[r2SCAN] ordered LaIn0.5Ga0.5O3 (P2_1/c), calculated at 600 K: median free path (heat carriers) = 16 nm, median speed (heat carriers) = 2.8 km/s, median lifetime (heat carriers) = 5.9 ps
[r2SCAN] KCr3S5 (C2/m), at 300 K: lattice thermal conductivity = 5.9 W/(m K), isotopically pure lattice thermal conductivity = 6.0 W/(m K), lattice thermal conductivity in 100 nm grains = 4.2 W/(m K), lattice thermal diffusivity = 3.1 mm²/s, isochoric heat capacity = 1.92 MJ/(m³ K), heat capacity weighted anharmonic linewidth percent of frequency = 0.84
[HSE06] Nb12MoO33 (P1): electronic permittivity = 4.70, refractive index = 2.17, birefringence = 0.043, reflectance below the gap = 0.136, electronic polarisability = 84.1 Å³ per formula unit
[r²SCAN with spin–orbit coupling] ordered Cd0.75Zn0.25O (Cmmm) (remark: The undoped crystal's own electrons and holes change the coefficient by 10 μV/K or more up to 10¹⁹ per cm³ at 300 K, up to 10²⁰ at 600 K and up to 10²⁰ at 900 K, and the second set's often at heavier doping and lower temperature too. Those values, of which some even have their sign reversed, hang on the gap, and on giving electrons and holes the same relaxation time. r2SCAN usually makes a gap too narrow. HSE06 gives these bands a gap of 0.92 eV): undoped Seebeck coefficient with scattering by density of states (300 K) = -192 μV/K, undoped Seebeck coefficient with scattering by density of states (600 K) = -122 μV/K, undoped Seebeck coefficient with scattering by density of states (900 K) = -98 μV/K
[r²SCAN+U] MgCrF4 (C2/c): vibrational free energy (50 K) = 55 meV/atom, vibrational free energy (100 K) = 53 meV/atom, vibrational free energy (200 K) = 43 meV/atom, vibrational free energy (298 K) = 24 meV/atom, vibrational free energy (600 K) = -72 meV/atom, vibrational free energy (1000 K) = -256 meV/atom
[r2SCAN] GaAl2N3 (Cc): rms displacement at 298 K (N, a) = 0.059 Å, rms displacement at 298 K (N, b) = 0.059 Å, rms displacement at 298 K (N, c) = 0.060 Å
[r2SCAN] B35 FeGe: volume = 14.7 Å³ per atom [measured: FeGe (P213): volume = 12.89 Å³/atom (diffraction)]
[r²SCAN with spin–orbit coupling] ScInS3 (P2_1/m), valence-band holes: Seebeck coefficient at 600 K (doping 1e+18 per cm³) = 607 μV/K, Seebeck coefficient at 600 K (doping 1e+19 per cm³) = 410 μV/K, Seebeck coefficient at 600 K (doping 1e+20 per cm³) = 221 μV/K, Seebeck coefficient at 600 K (doping 1e+21 per cm³) = 86 μV/K
[r²SCAN with spin–orbit coupling] Na3AuO2 (P4_2/mnm), electrons as charge carriers: highest power factor over relaxation time (300 K) = 8.6 ×10¹⁰ W/(m K² s), highest power factor over relaxation time (600 K) = 21 ×10¹⁰ W/(m K² s), highest power factor over relaxation time (900 K) = 28 ×10¹⁰ W/(m K² s)
[HSE06 with spin–orbit coupling] zinc blende ZnSe, electrons as charge carriers: highest power factor over relaxation time (300 K) = 1.5 ×10¹⁰ W/(m K² s), highest power factor over relaxation time (600 K) = 4.0 ×10¹⁰ W/(m K² s), highest power factor over relaxation time (900 K) = 7.2 ×10¹⁰ W/(m K² s)
[HSE06 with spin–orbit coupling] CoPdP (P4/nmm), electrons: Seebeck coefficient at 300 K (doping 1e+18 per cm³) = -10 μV/K, Seebeck coefficient at 300 K (doping 1e+19 per cm³) = -10 μV/K, Seebeck coefficient at 300 K (doping 1e+20 per cm³) = -10 μV/K, Seebeck coefficient at 300 K (doping 1e+21 per cm³) = -10 μV/K
[r2SCAN] Sr2Rh4ZnAs3 (P-4m2): phonon energy below which half of the resistivity at 77 K lies = 8.8 meV
[r2SCAN] ordered Ta0.5Nb0.5C (P4/mmm): resistivity at 300 K = 22.0 μΩ cm
[r²SCAN and r²SCAN+rVV10] BaGeAs2 (I-42d): electronic permittivity = 11.0, ionic permittivity = 7.20, refractive index = 3.32, birefringence = 0.300, reflectance below the gap = 0.288, electronic polarisability = 20.5 Å³ per formula unit
[r²SCAN+rVV10] TlAlS2 (C2/c): vibrational free energy (50 K) = 37 meV/atom, vibrational free energy (100 K) = 31 meV/atom, vibrational free energy (200 K) = 7 meV/atom, vibrational free energy (298 K) = -25 meV/atom, vibrational free energy (600 K) = -167 meV/atom, vibrational free energy (1000 K) = -413 meV/atom
[r²SCAN+rVV10] AsP3 (Cm): vibrational free energy (50 K) = 46 meV/atom, vibrational free energy (100 K) = 43 meV/atom, vibrational free energy (200 K) = 28 meV/atom, vibrational free energy (298 K) = 4 meV/atom, vibrational free energy (600 K) = -109 meV/atom, vibrational free energy (1000 K) = -317 meV/atom
[r²SCAN with spin–orbit coupling] SrBiS2F (P4/nmm) (remark: The undoped crystal's own electrons and holes change the coefficient by 10 μV/K or more up to 10¹⁸ per cm³ at 600 K and up to 10¹⁹ at 900 K, and the second set's often at heavier doping and lower temperature too. Those values, of which some even have their sign reversed, hang on the gap, and on giving electrons and holes the same relaxation time. r2SCAN usually makes a gap too narrow. HSE06 gives these bands a gap of 0.70 eV): undoped carriers of each sign (300 K) = 2.3e+15 per cm³, undoped carriers of each sign (600 K) = 6.7e+17 per cm³, undoped carriers of each sign (900 K) = 5.5e+18 per cm³
[r²SCAN+rVV10] ScOI (C2/m): nearest neighbours (Sc–O) = 2.07 Å, nearest neighbours (Sc–I) = 2.89 Å
[r2SCAN] Ba2PrSbO6 (R-3): strongest infrared line = 594 cm-1, strongest infrared line's intensity = 2145 km/mol, total infrared intensity = 8514 km/mol, highest polar longitudinal frequency = 693 cm-1
[r2SCAN] La6MoO12 (R-3), at 600 K: frequency below which heat is carried in 100 nm grains (50%) = 56 cm-1, frequency below which heat is carried in 100 nm grains (90%) = 158 cm-1
[r²SCAN with spin–orbit coupling] SnGeTe2 (R3m) (remark: The undoped crystal's own electrons and holes change the coefficient by 10 μV/K or more up to 10¹⁹ per cm³ at 300 K, up to 10²⁰ at 600 K and up to 10²⁰ at 900 K, and the second set's often at heavier doping and lower temperature too. Those values, of which some even have their sign reversed, hang on the overlap, and on giving electrons and holes the same relaxation time. r2SCAN can close a real gap. HSE06 gives these bands a gap of 0.05 eV): undoped Seebeck coefficient with scattering by density of states (300 K) = 28 μV/K, undoped Seebeck coefficient with scattering by density of states (600 K) = 24 μV/K, undoped Seebeck coefficient with scattering by density of states (900 K) = 12 μV/K
[r²SCAN+U] BaFeTeO6 (P312): formation energy = -1.82 eV per atom
[HSE06 with spin–orbit coupling] BaGeB2Se6 (P1), electrons as charge carriers: highest power factor over relaxation time (300 K) = 17 ×10¹⁰ W/(m K² s), highest power factor over relaxation time (600 K) = 25 ×10¹⁰ W/(m K² s), highest power factor over relaxation time (900 K) = 25 ×10¹⁰ W/(m K² s)
[r2SCAN] Cs3(B12H12)Cl (R-3m): vibrational free energy (50 K) = 169 meV/atom, vibrational free energy (100 K) = 166 meV/atom, vibrational free energy (200 K) = 158 meV/atom, vibrational free energy (298 K) = 147 meV/atom, vibrational free energy (600 K) = 90 meV/atom, vibrational free energy (1000 K) = -27 meV/atom
[r2SCAN] RhAuZn2 (P4/mmm): phonon energy below which half of the resistivity at 77 K lies = 12 meV
[r²SCAN+rVV10] TlCl (Cmcm): nearest neighbours (Tl–Cl) = 2.97 Å
[r2SCAN] GeIrTe (P2_1/c), calculated at 300 K: lattice thermal conductivity = 19 W/(m K), isotopically pure lattice thermal conductivity = 20 W/(m K), lattice thermal conductivity in 100 nm grains = 9.3 W/(m K), lattice thermal diffusivity = 9.7 mm²/s, isochoric heat capacity = 1.93 MJ/(m³ K), heat capacity weighted anharmonic linewidth percent of frequency = 0.29
[r2SCAN] Hf4GaGe (I422): phonon energy below which half of the resistivity at 77 K lies = 13 meV
[r²SCAN and r²SCAN+rVV10] SrAg2Te2 (P-3m1): electronic permittivity = 7.79, ionic permittivity = 4.73, refractive index = 2.79, birefringence = 0.008, reflectance below the gap = 0.223, electronic polarisability = 23.9 Å³ per formula unit
[r2SCAN] MgPd2PtO6 (Cmmm): rms displacement at 298 K (Mg, a) = 0.118 Å, rms displacement at 298 K (Mg, b) = 0.086 Å, rms displacement at 298 K (Mg, c) = 0.073 Å, rms displacement at 298 K (Pd, a) = 0.051 Å, rms displacement at 298 K (Pd, b) = 0.053 Å, rms displacement at 298 K (Pd, c) = 0.054 Å
[HSE06 with spin–orbit coupling] Mg2Ga2S5 (P-3m1), holes: Seebeck coefficient at 300 K (doping 1e+18 per cm³) = 614 μV/K, Seebeck coefficient at 300 K (doping 1e+19 per cm³) = 418 μV/K, Seebeck coefficient at 300 K (doping 1e+20 per cm³) = 239 μV/K, Seebeck coefficient at 300 K (doping 1e+21 per cm³) = 65 μV/K
[r2SCAN] Dy3NiAlS7 (P63): isochoric specific heat at 298 K = 0.339 J/(g K)